crystal; space group; system; method; remark; maximum spin magnetic moment on a single atom [Bohr magnetons]; experimental value
UO₂Br; -; two-dimensional (2D) nanosheet; PBEsol+U+D4; -; 0.845; -
Pb₃TiO₅; P2₁; Al at the Pb position (Al_Pb) (site 2 of 3), 1-in-12 replacement; DSH; doubtful: the result may have an error that comes from the set-up or the analysis; 0.099; -
clinopyroxene cobalt metagermanate; -; -; r2SCAN+rVV10; -; 2.644; ordered moment = 2.86 μB (single crystal, for Co, 3 K, single-crystal neutron diffraction)
post-perovskite magnesium metagermanate; Cmcm; Mo at the Ge position (Mo_Ge), 1-in-6 replacement; PBEsol; doubtful: differences from other cells or methods may come from unequal k-meshes, smearings or other settings; 1.111; -
CrVO4-type PVO₄; -; -; r²SCAN; not the ground state; 1.644; ordered moment = 0.8 μB (for V, 2 K, neutron powder diffraction)
AgMnInTe₃; P1; -; mBEEF; -; 4.381; -
MnBi2S4; C2/m; -; r2SCAN+rVV10; not the ground state; 4.481; -
MnGeCl₄; C2/m; two-dimensional (2D) nanosheet, 1-layer-thick film; LDA; -; 4.311; -